When the (100) surface of La8Nb7O22 (Ccc2) (ending in 4 O over 4 La) is calculated with r2SCAN, the isotropic surface stress f (tensile positive) is 3.8 N/m. We ran r2SCAN+rVV10 with HSE06 band edges on chlorine on the oxygen site (ClO) in Bi$_{3}$O$_{2}$S$_{3}$ (I4/mmm) (remark: further charges may be stable) and found that its trap level E$_{t}$ − E$_{v}$ (0/+1) is 0.84 eV and its donor ionization energy (0/+1) is 0.00 eV. When the (100) surface of VIr2Al8 (Immm) (ending in VIr2Al8 over VIr2Al8) is calculated with r2SCAN, the workfunction is 4.6 eV. We ran r2SCAN with HSE06 band edges on antimony on the tin site (SbSn) in wurtz-stannite Li$_{2}$CdSnS$_{4}$ and found that its emission bandwidth at 300 K for hole capture by a center of charge 0 is 0.46 eV. When lanthanum on the barium site (LaBa) in Ba$_{2}$MgB$_{6}$O$_{12}$ (R$\bar{3}$) is calculated with DD-RSH-CAM, the trap level E$_{t}$ − E$_{v}$ (−1/+1) is 7.29 eV, the trap depth E$_{c}$ − E$_{t}$ (−1/+1) is 2.18 eV, the trap level E$_{t}$ − E$_{v}$ (−3/−1) is 8.03 eV and the trap depth E$_{c}$ − E$_{t}$ (−3/−1) is 1.44 eV. When Bi2WO6 (Pca21) is measured, the formation enthalpy is -1441 kJ/mol (oxide-melt solution calorimetry). We ran r2SCAN on Bi2WO6 (Aea2) and found that its ΔH$_{f}$ is -1.8 eV/atom. We ran HSE06 on an oxygen vacancy (VO) in pre-perovskite PbTiO$_{3}$ (I4/m) (site 8h at 0.26 0.55 0) and found that its trap level E$_{t}$ − E$_{v}$ (+1/+2) is 2.77 eV, its trap depth E$_{c}$ − E$_{t}$ (+1/+2) is 0.75 eV, its trap level E$_{t}$ − E$_{v}$ (0/+1) is 2.97 eV, its donor ionization energy (0/+1) is 0.55 eV, its acceptor ionization energy (−1/0) is 3.08 eV and its trap depth E$_{c}$ − E$_{t}$ (−1/0) is 0.44 eV. When an aluminum vacancy (VAl) in barium aluminum niobium oxide BaAlNbO$_{5}$ (C2/c) is calculated with HSE06, the trap level E$_{t}$ − E$_{v}$ (+2/+3) is 1.40 eV and the trap depth E$_{c}$ − E$_{t}$ (+2/+3) is 3.08 eV. When a Cu2HgS2SnTe2(001) slab (C2) (Hg-terminated, with Te beneath) is calculated with r2SCAN+rVV10, the workfunction is 5.1 eV. We ran HSE06 on a chlorine vacancy (VCl) in ICl$_{3}$ (P2$_{1}$/c) (site 4e at 0.29 0.08 0.32) and found that its trap level E$_{t}$ − E$_{v}$ (0/+1) is 0.97 eV, its donor ionization energy (0/+1) is 1.92 eV, its acceptor ionization energy (−1/0) is 1.56 eV and its trap depth E$_{c}$ − E$_{t}$ (−1/0) is 1.32 eV. When BaV2(P2O7)2 (P-1) is calculated with r2SCAN+U, the magnetic moment per atom is 0.2 Bohr magnetons per atom. When a ($\bar{1}$22)-oriented KAlH$_{4}$P$_{4}$O$_{14}$ surface (P$\bar{1}$) (top layer H (out of HPO), then HO$_{2}$ (out of HPO$_{6}$), HPO, PO$_{4}$ (out of HPO$_{6}$), KAl, HPO$_{6}$, PO (out of HPO) and HPO, from the bulk band edges) is calculated with HSE06, the electron affinity χ is 0.2 eV. When chlorine on the sulfur site (ClS) in Al$_{4}$(P$_{2}$S$_{6}$)$_{3}$ (C2) (site 4c at 0.08 0.02 0.76, in the growth that favours it most) is calculated with r2SCAN+rVV10 with HSE06 band edges (remark: further charges may be stable), the defect formation energy ΔH$_{D}$,q (q = +1, E$_{F}$ = E$_{V}$) is -0.33 eV, the defect formation energy ΔH$_{D}$,q (q = 0, E$_{F}$ = E$_{V}$) is 1.48 eV and the defect formation energy ΔH$_{D}$,q (q = -1, E$_{F}$ = E$_{V}$) is 3.28 eV. When a (10$\bar{1}$)-oriented Ba$_{2}$GeSe$_{2}$S$_{2}$ surface (P2$_{1}$/m) (top layer Ba, then S) is calculated with r2SCAN+rVV10, the surface energy is 0.4 J/m2. We ran r2SCAN with HSE06 band edges on a native oxygen interstitial (O$_{\mathrm{i}}$) in Bi$_{2}$Si$_{2}$O$_{7}$ (C2/m) and found that its ZPL position for electron capture by a center of charge -1 is 2.22 eV, its E$_{rel}$ (e⁻ capture at q = -1) is 1.33 eV, its average phonon energy for electron capture in charge state -1 is 50 meV, its lower bound on the Huang–Rhys factor S for electron capture in charge state -1 is 26.5, its classical barrier for electron capture by multiphonon emission at a center of charge -1 is 0.15 eV and its vertical emission energy for radiative electron capture by the -1 state is 0.89 eV. We ran HSE06 on Cl on S's site next to Ti on Mo's site in 2H-MoS2 (P63/mmc) and found that its acceptor ionization energy (−1/0) is 0.15 eV and its trap depth E$_{c}$ − E$_{t}$ (−1/0) is 1.29 eV. We ran r2SCAN on a (001)-oriented surface of rubidium vanadium oxide RbV$_{3}$O$_{8}$ (P2$_{1}$/m) (top layer Rb, then 2 O, from the bulk band edges) and found that its IP is 6.1 eV. We ran r2SCAN on the (010) surface of MnPd7 (Cmmm) (ending in 2 Pd over 2 Pd and 2 Pd and, on the other side, ending in MnPd over 2 Pd) and found that its surface energy averaged over both terminations is 1.82 J/m2 and its tensile surface stress averaged over both faces and all in-plane directions is 1.4 N/m. When the (20-1) surface of Ag2CdGeTe2Se2 (C2) (ending in Te over Ge, from the bulk band edges) is calculated with r2SCAN+rVV10, the electron affinity χ is 5.0 eV. When a strontium vacancy (VSr) in Sr$_{6}$SeS$_{5}$ (C2/m) (site 8j at 0.25 0.33 0.75) is calculated with HSE06, the trap level E$_{t}$ − E$_{v}$ (−2/+2) is 0.84 eV and the trap depth E$_{c}$ − E$_{t}$ (−2/+2) is 2.51 eV. When BaHgSe2 (Pmc21) is calculated with r2SCAN+rVV10, the ΔH$_{f}$ is -1.4 eV/atom. When the (001) surface of ε-Ti2N (P42/mnm) (ending in half a plane of Ti2N over Ti2N) is calculated with r2SCAN, the isotropic surface stress f (tensile positive) is 0.4 N/m. We ran r2SCAN on the magnesium titanium nitride MgTi$_{4}$N$_{5}$ (Immm) and found that its volume per atom is 10 Å3/atom. When a tin vacancy (VSn) in inverse spinel Zn$_{2}$SnO$_{4}$ (Imma) is calculated with r2SCAN with HSE06 band edges (remark: further charges may be stable), the number of unpaired electrons (q = +1) is 1, the number of unpaired electrons (q = 0) is 2, the number of unpaired electrons (q = -2) is 2, the number of unpaired electrons (q = -3) is 1 and the number of unpaired electrons (q = -4) is 0.00. When a (001)-oriented surface of cesium gallium chloride CsGaCl$_{4}$ (Pnma) (top layer Cl, then Cl and CsCl$_{2}$, from the bulk band edges) is calculated with r2SCAN+rVV10, the IP is 8.2 eV. When In$_{\mathrm{i}}$ migration in zircon-type HfSiO$_{4}$ (q=+3) is calculated with HSE06, the energy barrier for migration along [0 0 1] is 0.47 eV. When Ta on Nb's site in Li4TaNb3O12 (R3) (site 3a at 0 0 0.11) is calculated with DD-RSH-CAM (remark: further charges may be stable), the trap level E$_{t}$ − E$_{v}$ (+2/+4) is 1.70 eV, the trap depth E$_{c}$ − E$_{t}$ (+2/+4) is 4.55 eV, the trap level E$_{t}$ − E$_{v}$ (0/+2) is 1.82 eV and the trap depth E$_{c}$ − E$_{t}$ (0/+2) is 4.42 eV. We ran r2SCAN on Ba on Hf's site next to Sn on Hf's site in monoclinic HfO2 (P21/c) (remark: some electrons of Ba_Hf–Sn_Hf(-4) may be the host's own; the host may rearrange around Ba_Hf–Sn_Hf(-4)) and found that its metastable trap level E$_{t}$ − E$_{v}$ (−4/−3) is 3.96 eV. We ran r2SCAN with HSE06 band edges on fluorine on the sulfur site (FS) in magnesium cadmium zinc sulfide Mg$_{2}$CdZnS$_{4}$ (I$\bar{4}$2m) (in the growth that favours it most) and found that its defect formation energy ΔH$_{D}$,q (q = +1, E$_{F}$ = E$_{V}$) is -0.76 eV and its defect formation energy ΔH$_{D}$,q (q = -1, E$_{F}$ = E$_{V}$) is 4.68 eV. We ran r2SCAN+rVV10 with HSE06 band edges on a native lithium interstitial (Li$_{\mathrm{i}}$) in cesium lithium scandium chloride Cs$_{2}$LiScCl$_{6}$ (R$\bar{3}$m) (remark: further charges may be stable) and found that its emission bandwidth at 300 K for hole capture by a center of charge 0 is 0.52 eV. We ran r2SCAN on a (001)-oriented surface of barium gold oxide BaAu$_{2}$O$_{4}$ (I4$_{1}$/a) (top layer a half layer of O, then Ba, from the bulk band edges) and found that its IP is 5.5 eV. We ran r2SCAN with HSE06 band edges on nickel on the germanium site (NiGe) in Ge$_{2}$ON$_{2}$ (Cmc2$_{1}$) and found that its trap level E$_{t}$ − E$_{v}$ (0/+1) is 0.82 eV, its donor ionization energy (0/+1) is 3.61 eV, its acceptor ionization energy (−1/0) is 1.66 eV, its trap depth E$_{c}$ − E$_{t}$ (−1/0) is 2.78 eV, its trap level E$_{t}$ − E$_{v}$ (−2/−1) is 3.60 eV and its trap depth E$_{c}$ − E$_{t}$ (−2/−1) is 0.83 eV.